Calculated properties

We ran r²SCAN-D4/SMD//B3LYP-D4 with no outer waters and a literature proton hydration energy on the aqueous half-reaction [Fe(CN)5(H2O)]²⁻ + e⁻ ⇌ [Fe(CN)5(H2O)]³⁻ (ligand, in any protonation state: cyanide) (remark: the same calculation in ωB97M-V/SMD missed its lab check; the method's mean absolute error on like measurements is 0.26 V; a species may have a lower form) and found that its standard electrode potential relative to the standard hydrogen electrode (SHE) is 0.05 V.
When a Cr dopant on a Hf site in baddeleyite-type HfO2 (charge 0, spin 1, about C1 symmetry, nucleus: Hf with 7 O at 2.05 to 2.26 Å, 3.28 Å from the atom with the most spin) is calculated with DD-PBE0 on HSE06 geometries (remark: hardly checked against measurements for such a metal; the isotropic part lacks core polarization), the isotropic hyperfine coupling constant of ¹⁷⁷Hf is 6.70 MHz and the ¹⁷⁷Hf anisotropic hyperfine parameter b (A∥ = a + 2b) is 0.39 MHz.
As measured, SnPtLa (P-62m) has a = 7.626, c = 4.186 Å (Guinier X-ray powder diffraction). We ran r2SCAN on ZrNiAl-type SnPtLa and found that its unit-cell parameter a is 7.692 Å and its lattice constant c is 4.203 Å.
We ran DD-r²SCAN on Mo in an interstitial position in 4H-SiC (μ_tot(q = +1) = 1 μB, μ_tot(q = 0) = 0 μB) and found that its mass-weighted structural difference ΔQ = (Σ mi ΔR_i²)^½ between charge states +1 and 0 is 1.13 amu^½ Å and its ΔR_max between charge states +1 and 0 is 0.08 Å.
We ran r2SCAN on a Zn atom (neighbours O at 1.92, 1.96 and 1.97 Å; H at 1.78 Å; nearest metal Ga at 2.97 Å; 1.78 Å from the defect) at an O vacancy holding one H (charge +1; as H on metal; the missing O was bonded to 2 In and 2 Zn; nearest metals Zn at 2.0 Å, Zn at 2.0 Å, In at 2.1 Å, Zn at 3.2 Å and Ga at 3.3 Å) in a-InGaZnO4 obtained at a quenching rate of 270 K ps⁻¹ (remark: not checked against measurements; a learned potential made the glass; includes a lasting rearrangement of the glass; without the cell's charged background, about 0.2 eV higher per unit of positive charge; with the core hole its sign may differ) and found that its initial-state Zn 1s core-level binding energy shift relative to the Zn average in the defect-free film is 0.26 eV and its Zn 1s binding energy shift in the initial-state approximation, relative to the same atom without the defect is 0.54 eV.
We ran ωB97M-V/C-PCM//B3LYP-D4 on Hf–O bond cleavage in Hf(OH)3-OHf(OH)3 (a cluster model of HfO2) by Cl⁻ in aqueous solution (3 additional explicit H₂O, etchant at 1 mol L⁻¹, path starting with binding of the new group at the metal center) (remark: this method missed its lab check; includes the metal's uptake of water; the metal may hold too few waters; forms with a further bridge, which can be much lower, were left out) and found that its ΔGRC relative to isolated reactants (T = 25 °C) is -129.2 kJ mol⁻¹, its activation free energy from the separated reactants to the first transition state (Hf–Cl bond formation) at 25 °C is -108.2 kJ mol⁻¹, its ΔG of the intermediate vs. separated reactants (bond intact, new ligand other than H2O on the metal, 25 °C) is -156.2 kJ mol⁻¹, its G_rel(TS2) at 25 °C (Hf–O bond rupture, isolated reactants = 0) is -84.0 kJ mol⁻¹ and its ΔGPC relative to isolated reactants (T = 25 °C) is -98.1 kJ mol⁻¹.
We ran LC-ωPBE-D3(BJ)/SMD//B3LYP-D4 on Si(OH)3–OSi(OH)3 + H3O⁺(aq) (Si–O acid hydrolysis, SiO2 cluster model) (microsolvated by 3 extra waters, 1 mol/L etchant, associative route, not the most favorable path found) (remark: this method missed its lab check; probably too high, as the hydronium must stay beside the bond) and found that its largest free energy barrier at 25 °C measured from the reactants or any preceding minimum is 92.2 kJ mol⁻¹.
When anatase-phase TiO2 doped with 3 Ti-site and 1 interstitial Ga per 12-formula-unit cell (minimum-energy configuration among those examined, symmetry P1, at zero applied stress) is calculated with r²SCAN+rVV10 (remark: not checked against measurements), the mean titanium–ligand distance is 1.943 Å, the minimum Ti bond distance d_min is 1.797 Å, the effective coordination number (ECoN) of Ti is 5.7, the max. Ti displacement from ideal site is 0.19 Å, the mean gallium–ligand distance is 1.951 Å and the minimum Ga bond distance d_min is 1.886 Å.
We ran rev-vdW-DF2 on pyridine adsorbed on bare cubic TaN(100), distorted (associative (non-dissociative) adsorption at 0.65 nm⁻²) (remark: the same calculation in r2SCAN+rVV10 missed its lab check; the thin slab distorts; the surface is metastable, as it has a lower form) and found that its E_ads (negative for stable adsorption) is -2.25 eV.
We ran r²SCAN+rVV10 on the 180° domain wall on (110) in polar orthorhombic (Pca21) Hf0.5Zr0.5O2 (with the tetragonal pattern kept and the polar layers in register, cations ordered in planes that alternate along c) (remark: not checked against measurements) and found that its change of P across the DW, with O remaining inside its cation tetrahedron is 107.8 μC/cm2 and its dilatation normal to the domain wall is 1 pm.
When the band of the antisymmetric deformation of SiH3 bonded to Si (2 modes per cell) at the reacting site after the step Si2H6(g) → Si2H5* + H* (at two bonded surface atoms (bare Si and bare Si)) on otherwise H-saturated Si(110) surface (cell area 1.3 nm²) is calculated with rev-vdW-DF2 (remark: not checked against measurements; the product may have lower forms), the infrared intensity per cell for polarization perpendicular to the surface is 48 km/mol.
We ran r²SCAN+rVV10 on benzenethiol adsorbed on clean (110) surface of tungsten (1.13 nm² supercell) and found that its shortest S–W distance between the molecule and the surface (S in the molecule, W in the surface) is 2.41 Å, its shortest C–W distance between the molecule and the surface (C in the molecule, W in the surface) is 2.18 Å, its largest relative increase in intramolecular C–C bond length on adsorption is 6 % and its net molecular charge in the adsorbed state (Bader partitioning) is -1.49 e.
We ran HSE06 ΔSCF on r²SCAN+rVV10 geometries on a Si atom (in Cl2HSi; bonded to H and 2 Cl, and to O of the surface) of the adsorbed product of the step O-H* + SiHCl3 → O-SiHCl2* + HCl on amorphous SiO2 with 4.1 OH per nm² (coverage 0.69 per nm²) (remark: not checked against measurements; one small patch, and a learned potential made the glass; the surface is metastable, as it has a lower form; the product may have lower forms) and found that its Si 2p3/2 BE relative to that of Si coordinated to H and 3 Cl in SiHCl3 vapor is -0.48 eV.
We ran r²SCAN+rVV10 on F adsorbed on a freestanding MoSe2 monolayer (coverage of 0.66 nm⁻²) and found that its substrate deformation energy E_def,sub is 0.03 eV, its adsorbate-slab interaction energy, excluding deformation energies is -1.61 eV, its Ec^nl contribution to E_ads is -0.07 eV, its ΔE_ZPE on adsorption is 0.03 eV and its harmonic wavenumber of the highest-frequency adsorbate mode is 340 cm⁻¹.
We ran RPBE//r²SCAN+rVV10 on the reaction ZnCl2(NH3)2* + 2 H* (on O) → Zn vacancy holding 2 H + ZnCl2(NH3)2(g) at a top Zn atom (originally bonded to 3 O) on pristine wurtzite ZnO(10-10) (1.34 nm² surface cell) (remark: not checked against measurements; a state may be metastable) and found that its desorption energy (E_des) of the etch product is 2.00 eV.
We ran PBEsol (partly with r²SCAN force constants) + T-matrix and Boltzmann transport on a C dopant on a Si site in β-Si3N4 (neutral defects at 1e20 cm⁻³) (remark: the same calculation in r2SCAN missed its lab check; this method makes the pure crystal's conductivity far too high) and found that its mean defect-induced phonon scattering rate at 2 THz is 0.21 ns⁻¹, its mean defect-induced phonon scattering rate at 3 THz is 1.6 ns⁻¹, its mean defect-induced phonon scattering rate at 4 THz is 2.9 ns⁻¹, its mean defect-induced phonon scattering rate at 6 THz is 16 ns⁻¹, its mean defect-induced phonon scattering rate at 8 THz is 54 ns⁻¹ and its mean defect-induced phonon scattering rate at 12 THz is 85 ns⁻¹.
When the reaction AlH(Cp)* → Al(Cp)* + H* on Al/Sc-terminated Al3Sc(111) is calculated with r²SCAN+rVV10//rev-vdW-DF2 (remark: this method puts whole depositions too far uphill), the reaction energy relative to isolated adsorbed species, without coadsorbate interactions is -0.22 eV.
We ran PBEsol on interstitial N at the Σ5(310)[001] STGB in CsCl-type RuAl (GB solute coverage = 1.18 atoms nm⁻²) (remark: not checked against measurements) and found that its energy of segregation from the same kind of site in bulk RuAl to the most stable site (negative if bound) is -0.68 eV.
We ran ωB97X-D3(BJ) on the product complex for the gas-phase ligand-exchange reaction RhCl(PF3)2 + Si2H6 → RhH(PF3)2 + SiH3SiH2Cl (singlet state) and found that its distance between the Rh and Cl atoms whose bond is broken in the reaction is 3.83 Å, its Mayer bond order (MBO) of the Rh–Cl bond cleaved during the reaction is 0.02, its distance between the Si and H atoms whose bond is broken in the reaction is 2.72 Å, its Mayer bond order (MBO) of the Si–H bond cleaved during the reaction is 0.03, its distance between the Rh and H atoms that become bonded in the reaction is 1.59 Å and its rhodium-hydrogen bond order from Mayer analysis for the bond that the reaction forms is 0.79.
We ran HSE06 on r²SCAN+rVV10 geometries on polar orthorhombic (Pca21) Hf0.5Zr0.5O2 with Gd on 6.25% of the cation sites and Ta on 6.25% of the cation sites (zero stress, one Hf14Zr14Gd2Ta2O64 SQS supercell, coherent switching, oxygen moving across the cation planes, Pbcm pathway) (remark: 4f levels left out) and found that its calculated band-gap energy (at the transition state) is 5.22 eV.
When the 180° domain wall on (10-10) in wurtzite Al0.574Zn0.213Hf0.213N (the zigzag inversion boundary IDB*, one random arrangement of 216 sites) is calculated with r²SCAN+rVV10 (remark: not checked against measurements), the domain wall formation energy per unit area is 204 mJ/m² and the mean ΔEDW,mig (flat wall, single step) is 286 mJ/m².
We ran DD-RSH-CAM on a Be dopant on an Al site in w-AlN (remark: this method missed its lab check on levels) and found that its photoluminescence linewidth at 300 K for recombination of a conduction-band electron with the defect in charge state 0 is 0.73 eV.
When one layer of InSe placed on one layer of In2Se3 in its polar α phase ((1×1) on (1×1), polar sheet strained to be commensurate, its out-of-plane polarisation away from the InSe stacked on its six-fold coordinated side) is calculated with rev-vdW-DF2 (remark: not checked against measurements), the calculated band-gap energy is 0.46 eV.
When the reaction C4H9S* + H2O → BuSH + OH* at a full inhibitor layer of butanethiol (bound by BuSH + OH* → C4H9S* + H2O; 3.0 per nm²) on hydroxylated monoclinic ZrO2(-111) with 4.5 bridging OH nm⁻² (1.33 nm² slab cell, gas phase at 10 Pa) is calculated with transition-state theory on optB88-vdW//r²SCAN+rVV10 (remark: r2SCAN+rVV10 missed its lab check on layers' densities and losses), the Arrhenius activation energy of the surface reaction starting from the adsorbed state at 250 °C is 0.47 eV, the log10 of the forward rate constant from the adsorbed state (s⁻¹) at 250 °C is 7.8, the log10 of the rate constant of the reverse reaction in s⁻¹ at 250 °C is 10.5, the kB T² d ln k_des/dT for the gaseous product at 250 °C is 1.08 eV, the log10[k_des(product) (s⁻¹)] at 250 °C is 7.3 and the log10 of the reaction probability per surface collision at 250 °C is -4.3.